At the B3LYP level, CdS (P3221) (on the lattice of HgS) shows a calculated minimum direct energy gap of 1.748 eV. As measured, unstrained CdS (P63mc) has a band gap of 2.42 eV (bulk). At the PBEsol level, Ta₃W₂ (I4/mmm, tetragonal) shows a formation energy of -0.09 eV atom⁻¹. At the LDA level, Sc₆Bi₂PS₃ (C2/m, monoclinic) shows a N(E) within ~0.4 eV of E_F of 0.441 states/eV per atom. At the PBEsol level, Cd2HgBe2Se5 (R3m) shows a harmonic average of the effective mass of holes over crystal directions of 0.223 m₀, a G_Hill of 20.15 GPa, a Young's modulus (Voigt–Reuss–Hill average) of 54.01 GPa, an elastic stiffness coefficient c11 of 74.49 GPa and an elastic stiffness coefficient c12 of 40.10 GPa. At the vdW-DF3-opt2 level, Sc₂GeTe (P6₃/mmc, hexagonal) shows a formation energy of -1.11 eV atom⁻¹. At the HSE06 level, LiSrP (P-6m2) (+2.4% biaxial strain in the (11-20) plane, other dimensions held) shows a calculated energy band gap of 1.31 eV. According to TM, rock-salt ZrO has a volume per atom of 12.0 Å^3/atom. When it is measured, the volume is 12.33 Å³/atom (diffraction). According to PET-OMAD-S (machine-learned potential), ZrNbVN3 (Cm) has a min. optical phonon freq. at Γ (imag. as negative) of 202.8 cm^-1.